Computed values

TASK predicts that AgBa2TlI6 in No. 146 (on the lattice of KBa2TlI6) has a calculated smallest direct gap of 4.693 eV.

HSE06 predicts that Cs2SeI4 in No. 139 (+2.4% biaxial strain in the (001) plane) has a calculated smallest direct gap of 2.650 eV, an energy relative to the unstrained cell of 1.900 meV/atom and a mean in-plane stress, positive in tension of 0.232 GPa.

r²SCAN+D3(BJ) predicts that zinc-blende ZnSe has a calculated smallest direct gap of 1.984 eV. In the lab, ZnSe (F-43m) shows a band gap of 2.6 eV (300 K).

r²SCAN+D3(BJ) gives Ge5Si in I-4m2 a calculated smallest direct gap of 0.731 eV.

GGA-PBEsol gives NaIn2GaI4 in No. 10 (+1.5% uniaxial strain along [001], other dimensions held) a calculated smallest direct gap of 1.113 eV.

DD-RSH-CAM predicts that Ti3Pt3Pb2Si in P3m1 has a calculated smallest direct gap of 1.330 eV.

GGA-PBEsol gives weberite-type La3TaO7 in Cmcm (-1% uniaxial strain along [100]) a calculated smallest direct gap of 3.582 eV. When unstrained La3TaO7 (orthorhombic weberite, Cmcm) is measured, the band gap is 4.6 eV.

DD-RSH-CAM gives YLuO2H2 in No. 115 (on the lattice of LaYO2H2) a calculated smallest direct gap of 6.131 eV.

HSE06 predicts that CdHgSTe in No. 25 (-0.8% biaxial strain in the (001) plane) has a calculated smallest direct gap of 0.281 eV.

r²SCAN+D4 gives SrCd2TeO6 in No. 148 a calculated smallest direct gap of 2.330 eV.

r²SCAN predicts that GaAl2PAs2 in No. 156 (at 1 GPa) has a calculated smallest direct gap of 1.945 eV.

DD-RSH-CAM predicts that Ga2AlAs3 in No. 119 has a calculated smallest direct gap of 1.705 eV.

LDA predicts that h-BN in P63/mmc has a calculated smallest direct gap of 4.478 eV. Measurements on BN (hexagonal (h-BN), P63/mmc) find a smallest direct gap of 6.45 eV (film, doped, 300 K, photocurrent excitation spectroscopy).

GGA-PBEsol predicts that SnSi5 in No. 119 has a calculated smallest direct gap of 0.202 eV.

evGW0@PBEsol gives CaCd2ZnSe4 in No. 160 a calculated smallest direct gap of 1.782 eV.

HSE12 predicts that Cs2Sr2PBi in No. 99 (+3% biaxial strain in the (100) plane) has a calculated smallest direct gap of 1.471 eV.